{"compound": "SnSc4N2S", "space_group": "No. 187", "method": "r2SCAN", "atomic volume [Å³ per atom]": 15.7}
{"compound": "NbRu3", "space_group": "I4/mmm", "method": "r2SCAN", "atomic volume [Å³ per atom]": 14.6}
{"compound": "Y3GeTe2", "space_group": "No. 15", "method": "r2SCAN+rVV10", "atomic volume [Å³ per atom]": 27.8}
{"compound": "EuSc3B4O12", "space_group": "No. 15", "method": "r2SCAN", "atomic volume [Å³ per atom]": 10.9, "expt.": "volume = 10.93 Å³/atom (293 K, diffraction)"}
{"compound": "ZnCuTi", "space_group": "No. 189", "method": "r2SCAN", "atomic volume [Å³ per atom]": 14.0}
{"compound": "La2Rh2Cu", "space_group": "C2/c", "method": "r2SCAN", "atomic volume [Å³ per atom]": 21.3}
{"compound": "Rb3NaAg2Bi2", "space_group": "Pm", "method": "r2SCAN+rVV10", "atomic volume [Å³ per atom]": 35.8}
{"compound": "AgPd2Fe", "space_group": "No. 160", "method": "r2SCAN", "atomic volume [Å³ per atom]": 14.9}
{"compound": "AlFe2CrC", "space_group": "No. 123", "method": "r2SCAN", "atomic volume [Å³ per atom]": 11.2}
{"compound": "HfGaLiBr6", "space_group": "No. 163", "method": "r2SCAN+rVV10", "atomic volume [Å³ per atom]": 29.5}
{"compound": "Y2Ba3O5Cl2", "space_group": "No. 139", "method": "r2SCAN", "atomic volume [Å³ per atom]": 20.3}
{"compound": "GaLa4Ge3", "space_group": "No. 25", "method": "r2SCAN", "atomic volume [Å³ per atom]": 27.3}
{"compound": "AmCuRb2Cl6", "space_group": "No. 12", "method": "r2SCAN+rVV10", "atomic volume [Å³ per atom]": 27.5}
{"compound": "Nb3TiHf", "space_group": "No. 63", "method": "r2SCAN", "atomic volume [Å³ per atom]": 18.6}
{"compound": "Ir6MoV", "space_group": "No. 187", "method": "r2SCAN", "atomic volume [Å³ per atom]": 14.1}
{"compound": "Al3Pd4La2", "space_group": "No. 64", "method": "r2SCAN", "atomic volume [Å³ per atom]": 19.3}
{"compound": "IrZn2CuO6", "space_group": "No. 14", "method": "r2SCAN", "atomic volume [Å³ per atom]": 10.5}
{"compound": "AgSO3F", "space_group": "No. 4", "method": "r2SCAN", "atomic volume [Å³ per atom]": 13.9}
{"compound": "Pd3CoAg3O8", "space_group": "No. 12", "method": "r2SCAN+U", "atomic volume [Å³ per atom]": 12.3}
{"compound": "Fe3C", "space_group": "No. 167", "method": "r2SCAN", "atomic volume [Å³ per atom]": 10.2, "expt.": "Fe3C (Pnma): volume = 9.70 Å³/atom (340 K, diffraction)"}
{"compound": "AuPtRh2Ba6", "space_group": "No. 146", "method": "r2SCAN", "atomic volume [Å³ per atom]": 38.7}
{"compound": "NpSrK2O4", "space_group": "No. 10", "method": "r2SCAN+U", "atomic volume [Å³ per atom]": 17.6}
{"compound": "In6PdSr2", "space_group": "No. 164", "method": "r2SCAN", "atomic volume [Å³ per atom]": 26.3}
{"compound": "ZnCoGeO4", "space_group": "Cmcm", "method": "r2SCAN+U", "atomic volume [Å³ per atom]": 11.0}